[DFT-r2SCAN] AgCo3CrS5 (R3m, #160): largest local moment = 2.74 μ_B, magnetization = 0.00 T, energy gain of the FM state over the most stable alternative spin configuration = -123 meV per magnetic atom
[r²SCAN+U] low-temperature 4H-MnO3Sr: largest local moment = 2.51 μ_B, magnetization = 0.00 T, energy gain of the FM state over the most stable alternative spin configuration = -59 meV per magnetic atom [experiment: ordered moment 2.27 μB (4-layer polytype, for Mn, neutron powder diffraction)]